Computed values

In$_8$Te$_3$Se$_3$S$_2$ (P3m1) by HSE06@PBE → theoretical bandgap 0.59 eV
CaCoO2 (P4/mmm), -2% uniaxial strain along [100] by rigid-ion Morse (force field) → mean atomic volume 12.1 A^3/atom
trigonal Se (P3221), -0.75% uniaxial strain along [11-20] by r²SCAN+rVV10 (remark: doubtful: it relaxed to a cell whose proportions differ from the given one's by over 8%) → theoretical smallest direct gap 1.199 eV [measured: unstrained Se (P3221): smallest direct gap = 1.95 eV (at an unstated temperature)]
ordered Sn$_{0.5}$Ge$_{0.5}$Se (Pmc2$_1$), (001) biaxial strain, ε = +1% by PBE (remark: doubtful) → conduction-band effective mass 0.26 m_e
Nb$_3$AlC$_2$ (P6$_3$/mmc) by r²SCAN+D3(BJ) → theoretical bandgap 0.00 eV
Cs2CdPbI6 (Fm-3m) by PBEsol+D3 → ΔE$_f$ -1.31 eV/atom
ordered Si$_{0.5}$Ge$_{0.5}$ (P-6m2), (0001) biaxial strain, ε = -1.6% by GFN1-xTB (tight binding) → ΔE vs. the undeformed cell 6.271 meV atom⁻¹, average in-plane stress (tensile positive) -2.762 GPa
InS, freestanding sheet, -1.5% in-plane uniaxial strain perpendicular to the shortest lattice vector by PBE+SOC → conduction-band effective mass 0.25 m_e
InGa$_3$AlAs$_5$ (C2), C2 ordered phase, 50% dissimilar pairs by MACE-MPA-0 (machine-learned potential) → polycrystalline shear modulus in the Voigt-Reuss-Hill approximation 27.56 GPa, Hill-averaged Young's modulus 71.91 GPa, largest normal-mode wavenumber at the simulation cell's Brillouin-zone center 331.1 cm-1, energy relative to the Imm2 ordering with 40% unlike pairs 3.368 meV atom⁻¹, ν$_{VRH}$ 0.304, theoretical Vickers hardness (H$_v$, empirical model) 4.162 GPa
2H-MoTe$_2$, uniaxial strain ∥ [11-20]: +1% by LDA → theoretical bandgap 0.72 eV [measured: unstrained MoTe2 (2H hexagonal, P63/mmc): band gap = 0.83 eV]
ordered Hf$_{0.25}$Zr$_{0.75}$N (P-3m1), at 8 GPa by r²SCAN+rVV10 → mean density of states in a window of roughly ±0.4 eV centred on E$_F$ 0.242 states/eV per atom
Ga3AlAs2P2 (Cm) by SevenNet-0 (machine-learned potential) → mean atomic volume 22.1 A^3/atom
Zr$_5$AsPTe$_4$ (R3m), (0001) biaxial strain, ε = +1% by PBE+D3(BJ) → ε$_⊥$ (normal to the (0001) plane) -0.858 %
Mo$_2$TiN$_3$ (P2/m) by PBEsol → mean atomic volume 9.8 A^3/atom
AgV$_2$TiF$_{11}$ (C2/m) by r2SCAN → maximum spin magnetic moment on a single atom 1.830 Bohr magnetons
ZnN$_2$O$_6$ (Pa-3), uniaxial strain ∥ [111]: -1.5% by PBEsol → ΔE vs. the undeformed cell 0.626 meV atom⁻¹, uniaxial tensile stress (negative in compression) -0.830 GPa
AlSb (F-43m) by PBE0 → theoretical smallest direct gap 3.165 eV [measured: smallest direct gap = 2.39 eV (zincblende, at zone centre, extrapolated to 0 K)]
corundum-type Mg$_4$Ta$_2$O$_9$ (P-3c1), +3% biaxial (11-20) strain at constant perpendicular cell length by HSE06@PBE → theoretical smallest direct gap 6.134 eV
Mg$_3$As$_2$ (Pn-3m), (001) biaxial strain, ε = +1.6% by LDA → softest optical mode frequency at q = 0 (negative if unstable) -57.81 cm-1
HfGeO$_4$ (Cmmm) by PBE (remark: doubtful: it includes the strain energy of another functional's geometry) → ΔE$_f$ -2.44 eV/atom
Cu$_2$InAlS$_4$ (P-3m1) by r2SCAN → m$_h$* (harmonic average over directions) 0.770 m_e
SrGaSiH (P3m1) by r2SCAN → theoretical smallest direct gap 1.512 eV
CdZnMn$_4$O$_8$ (F222), (001) biaxial strain, ε = -1.5% by LDA+U → maximum spin magnetic moment on a single atom 3.783 Bohr magnetons
ordered Ta$_{0.75}$Nb$_{0.25}$C (R-3m), (0001) biaxial strain, ε = +3% by LDA → a 3.223 Å, lattice parameter c 29.98 Å, ρ 12.63 g/cm³, avg. NN distance r$_{NN}$ 2.237 Å, minimum first-shell distance around Ta 2.230 Å, maximum first-shell Ta–neighbour separation r$_{max}$ 2.244 Å